With HSE06, we obtain for tetragonal Ba₂Cr₃As₂O₂ (I4/mmm, #139) a calculated band gap of 0.0 eV.

With r2SCAN, we obtain for a (011̄2)-oriented trigonal Hf₃BN₂ surface (P3̄m1, #164) an adsorption energy of H by r2SCAN of -0.66 eV, an adsorption energy of Cl by r2SCAN of -2.28 eV and an adsorption energy of H less that of Cl by r2SCAN of 1.62 eV.

With r2SCAN, we obtain for monoclinic Sm₂PdGa₃ intermetallic (Cm, #8) a density of 8.23 g/cm³, an energy above competing phases of 31 meV/atom and a states at Fermi level of 0.46 per eV per atom.

With G0W0 from r²SCAN, we obtain for trigonal lutetium oxysulfide (P3̄m1, #164) a calculated band gap by G0W0 of 4.77 eV. As measured, it has an optical gap of 4.48 eV (at an unstated temperature, by diffuse reflectance, on a powder).

With G0W0 from HSE06, we obtain for orthorhombic lanthanum gallate (Pnma, #62) (start: HSE06) a least direct gap by G0W0 from HSE06 of 6.68 eV and an excess of the least direct gap over the band gap by G0W0 from HSE06 of 0.11 eV. Measurements on it find a band gap of 4.4 eV (orthorhombic perovskite).

With r2SCAN, we obtain for monoclinic lithium yttrium tungstate (P2/c, #13) an electronic permittivity by r2SCAN of 4.03.

Calculations on a (110)-oriented orthorhombic BaZn₂Si₂O₇ surface (Cmcm, #63) with band alignment in G0W0 (on r²SCAN's bands) (remark: about 1.4 eV less on a face of like energy) yield an ionisation energy by G0W0 at the most stable face of 8.94 eV and an electron affinity by G0W0 at the most stable face of 2.50 eV.

Calculations on cubic Mg₆MnO₈ (magnesium manganese oxide) (Fm3̄m, #225) with r²SCAN+U+rVV10 yield a shear modulus of 117 GPa and a Young's modulus of 280 GPa.

Calculations on Al2SbAs (P-4m2) with r2SCAN yield an electronic permittivity by r2SCAN of 9.36.

Calculations on the (100) surface of tetragonal MgHg₂Cd₂Te₅ (magnesium mercury cadmium telluride) (I4̄m2, #119) with r²SCAN+rVV10 yield a semilocal ionisation energy of 5.28 eV and a semilocal electron affinity of 4.52 eV.

Calculations on tetragonal Li₂MgSnSe₄ (lithium magnesium tin selenide) (I4̄, #82) with r²SCAN+rVV10 yield a volume of 25 Å³/atom.

With r2SCAN, we obtain for the (310) surface of tetragonal Zr₄PdGa intermetallic (I422, #97) a surface energy of 1.8 J/m2.